When the (0001) surface plane of YSi₃ (P6̄m2, No. 187) is calculated with DFT-r2SCAN, the γ_surf is 0.70 J/m^2. When Al₅SbSi₂Te₄ (C2/m, No. 12) is calculated with r²SCAN+D4, the atomic volume is 29.2 Å3/atom. When the (110) surface plane of Pt₁₅Rh₄Ti₁₃N₆ (Pm3̄m, No. 221) is calculated with DFT-r2SCAN, the γ_surf is 2.33 J/m^2. We ran a hybrid's calculation of manganese's light (HSE06 ΔSCF on r²SCAN+U's structure, scaled to measurement) on MgBe2(PO4)2 (P-3c1) and found that its Mn²⁺ emission energy is 2.31 eV.